Computed values

At the DFT-PBEsol level, Fe3NiO4 (space group Pmmm) (-1% biaxial strain in the (001) plane) shows a largest spin moment on one atom of 3.662 μB and a mean in-plane stress, positive in tension of -1.482 GPa. At the DFT (r2SCAN) level, wurtzite CdSe (space group P6_3mc) shows a lowest optical phonon at the zone centre (negative if imaginary) of 32.06 cm⁻¹. According to MACE-MPA-0 (machine-learned potential), NiPt3GeSi3 (space group Pm) has a volume of 15 Å³ per atom. According to HSE06@PBE, a two-dimensional structure of InS (uniaxially strained by +3% along a shortest lattice vector) has a computed band gap of 2.5 eV. According to DFT (r2SCAN), CrAsO4 (space group Cmcm) (remark: not the ground state) has a volume of 11 Å³ per atom. When TiBaO3 (Amm2) is measured, a = 3.983, b = 5.675, c = 5.695 Å (diffraction, on the paper's own axes). When unstrained TiBaO3 (phase not stated) is measured, the density is 6.02 g/cm³ (with 0.45 wt% Fe2O3). According to DFT-PBE, TiBaO3 (space group Amm2) (+3% uniaxial deformation along [010]) has a lattice constant a of 3.926 Å, a lattice constant b of 5.982 Å, a lattice constant c of 5.924 Å, a density of 5.567 g/cm³, a mean distance to the nearest neighbour of 2.054 Å and a shortest distance from Ba to its first shell of neighbours of 2.769 Å. At the GFN1-xTB (tight binding) level, a two-dimensional structure of ordered WS1.5Se0.5 (uniaxial strain of +3% parallel to the shortest primitive vector, no Poisson relaxation) shows a hole mass (harmonic mean over directions) of 1.100 m_e, an energy relative to the unstrained cell of 8.918 meV/atom and a uniaxial stress, positive in tension of 3.041 N/m. At the SevenNet-l3i5 (machine-learned potential) level, Ag2LiAsO4 (space group I-42m) (remark: without LO-TO splitting) shows a top optical phonon of 715 cm⁻¹. At the HSE06@PBE level, a two-dimensional structure of MoSe2 (both in-plane lattice constants changed by +1%) shows an electron affinity of 3.5 eV. According to DFT-PBE, AlIrRuTi (space group P4mm) has an energy of formation of -0.9 eV per atom. Experimentally, unstrained CoFe (CuZn type, Pm-3m) has a saturation moment per atom of 2.35 μB (0 K, ordered state). At the rev-vdW-DF2 level, CoFe (space group Pm-3m) (in the unit cell of FePd) shows a net moment of 2.4 μB per atom. According to HSE06@PBE, ordered Ga0.5Al0.5Sb0.25As0.75 (space group Cm) has a computed smallest direct gap of 1.201 eV. According to DFT (r2SCAN), TiPN3 (space group Amm2) has a computed smallest direct gap of 0.930 eV. At the DFT-PBE level, NbPbO3 (space group Pm-3m) ((001)-plane biaxial strain: -3.6%, cell clamped out of plane) shows a density of states within about 0.2 eV of the Fermi level of 0.349 states/eV per atom. According to DFT-PBEsol, GaInNAs (space group P3m1) ((0001)-plane biaxial strain: +2.4%, cell clamped out of plane) (remark: doubtful) has an energy relative to the unstrained cell of 8.580 meV/atom. According to vdW-DF2, NbSi3C4 (space group P3m1) (remark: doubtful: it includes the strain energy of another functional's geometry) has an energy of formation of -0.1 eV per atom.